* YNiGa₃ intermetallic [Pnma]: PBE max. atomic spin moment ms 0.000 μ_B
* cubic double perovskite Ba₂BiSbO₆, +1.2% equibiaxial strain in (001): PBEsol+D3 calculated electronic band gap 1.33 eV
* Tm₃CoAl₅ intermetallic [R-3]: PBE (remark: 4f levels left out) calculated band gap on the k-point mesh, which may exceed the true gap (0 if below 0.1 eV) 0.00 eV
* NaBiSn₂O₆ (sodium bismuth tin oxide) [P4mm]: r2SCAN mean atomic volume 13.5 Å³ per atom
* ferroelectric NaNO₂, +1.6% uniaxial strain parallel to [010]: PBEsol mean atomic volume 13.4 Å³ per atom [experiment: unstrained NaNO2 (Imm2): volume = 13.00 Å³/atom (30 K, diffraction)]
* TiSi₅N₈ [R-3m]: GFN1-xTB (tight binding) (remark: without LO-TO splitting) highest phonon wavenumber at q = 0 (without LO–TO splitting) 776 cm^-1
* NbSiC₂ [P3m1]: PET-MAD-S 1.6 (machine-learned potential) ΔEf 0.01 eV atom⁻¹
* TaWMo₂P₄ (tantalum tungsten molybdenum phosphide) [Amm2]: revTPSS average DOS within approximately ±0.2 eV of the Fermi level 0.464 states/eV per atom
* Pt2Mo-type VNi₂ [Immm], -2% uniaxial strain parallel to [010]: MACE-MPA-0 (machine-learned potential) strain energy per atom 1.540 meV/atom, uniaxial normal stress (compression negative) -1.997 GPa
* Ru4Pd [P-3m1]: PET-OMat-S (machine-learned potential) ΔEf 0.02 eV atom⁻¹
* GeSiO₄ [Cc], -0.8% equibiaxial strain in (001): revPBE effective mass of electrons 0.74 m₀
* CrMnO₄ (chromium manganese oxide) [Cmmm], at 15 gigapascals: PBEsol maximum first-shell O–neighbour separation r_max 1.851 Å, volume strain εV -5.164 %
* CdZnGa₄O₈ (cadmium zinc gallium oxide) [F-43m]: vdW-DF-cx effective mass of electrons 0.21 m₀
* ZnTiSb2 [R3m]: PBE lattice parameter a 4.455 Å, lattice parameter c 21.14 Å, ρ_calc 4.891 g cm⁻³, mean nearest-neighbour distance 2.665 Å
* NbIr [P4/mmm]: PET-OMat-S (machine-learned potential) mean atomic volume 16.2 Å³ per atom [experiment: volume = 15.67 Å³/atom (diffraction)]
* Os [P6₃/mmc]: PET-OMat-S (machine-learned potential) incompressibility 384 GPa [experiment: bulk modulus = 405 GPa (300 K, resonant ultrasound spectroscopy and pulse-echo)]
* zinc-blende AlAs, +1.6% equibiaxial strain in (110), other strain components zero: GLLB-SC (remark: doubtful) effective mass of electrons 0.33 m₀ [experiment: unstrained AlAs (F-43m): electron mass = 0.71 m_e (density-of-states, X minimum)]
* GeC, 2D sheet, +1.6% uniaxial strain along the shortest lattice vector: revPBE+D3(BJ) electron affinity (EA) 2.61 eV
* Ti₂TaN₃ (titanium tantalum nitride) [Immm]: SevenNet-l3i5 (machine-learned potential) mean atomic volume 10.0 Å³ per atom
* MnFeBr₄ (manganese iron bromide), 2D sheet, εyy = +4%, other strain components zero, y in-plane and ⊥ shortest lattice vector: r2SCAN net spin moment 1.50 Bohr magnetons per atom
* MnFeNi₆ intermetallic [P4/mmm]: SevenNet-l3i5 (machine-learned potential) (remark: without LO-TO splitting) highest phonon wavenumber at q = 0 (without LO–TO splitting) 282 cm^-1
* ScPb2NbO6 [Pmm2], -4.5% biaxial strain in the (010) plane: AM05 calculated direct gap Eg,dir 2.480 eV [experiment: unstrained ScPb2NbO6 (alloy, Pm-3m): band gap = 3.2 eV (optical absorption edge)]
* antifluorite Mg₂Pb: CHGNet 0.3.0 (machine-learned potential) isotropic shear modulus μ (Hill approximation) 0.84 GPa, E_VRH 2.50 GPa, elastic tensor component C11 32.11 GPa, elastic tensor component C12 29.40 GPa, elastic tensor component C44 0.61 GPa, isotropic Poisson ratio (VRH) 0.486 [experiment: shear modulus = 28.3 GPa, Young's modulus = 68.2 GPa, C11 = 71.7 GPa, C12 = 22.1 GPa, C44 = 30.9 GPa, Poisson's ratio = 0.21]
* MgSnO₂ (magnesium tin oxide) [P4mm]: rev-vdW-DF2 directionally averaged hole effective mass (harmonic mean) 0.994 m₀